First-principles data

According to r²SCAN, Pb2SiSe4 (space group P2/c) has a computed lowest direct bandgap of 1.16 eV.

At the HSE06 level, tetragonal AgPbOBr (space group P4/nmm, No. 129) shows a computed lowest direct bandgap of 1.19 eV.

At the HSE06 level, monoclinic HfGeTe4 (space group C2/m, No. 12) shows a computed lowest direct bandgap of 0.41 eV.

At the r²SCAN level, monoclinic Li2WO4·H2O (space group P2_1, No. 4) shows a computed lowest direct bandgap of 5.81 eV.

At the HSE06 level, CaZnSi (space group F-43m) shows a computed lowest direct bandgap of 1.84 eV, a density of 3.27 g/cc and an energy above the lowest-energy combination of other phases of 208 meV per atom.

According to r2SCAN+rVV10, Hg3Ga2Te5Br2 (space group Amm2) has a computed lowest direct bandgap of 0.62 eV.

At the HSE06 level, LiSbO3 (space group R3c) shows a computed lowest direct bandgap of 3.98 eV, a density of 5.77 g/cc and an energy above the lowest-energy combination of other phases of 27 meV per atom.

At the HSE06 level, monoclinic bismuth tantalate (space group P2/c, No. 13) shows a computed lowest direct bandgap of 3.98 eV. Measurements on BiTaO4 (P-1) find a band gap of 3.06 eV (powder, UV-vis diffuse reflectance).

At the HSE06 level, tetragonal Tl2PtBr4 (space group P4/mmm, No. 123) shows a computed lowest direct bandgap of 2.63 eV.

At the HSE06 level, cotunnite-type tin(II) chloride shows a computed lowest direct bandgap of 4.22 eV. As measured, it has a band gap of 3.9 eV (300 K, diffuse reflectance).

At the HSE06 level, tetragonal MgOsH8 (space group I-42m, No. 121) shows a computed lowest direct bandgap of 3.70 eV.

According to LDA, perovskite praseodymium scandate (remark: 4f levels left out) has a computed lowest direct bandgap of 4.33 eV. As measured, it has a band gap of 4.74 eV.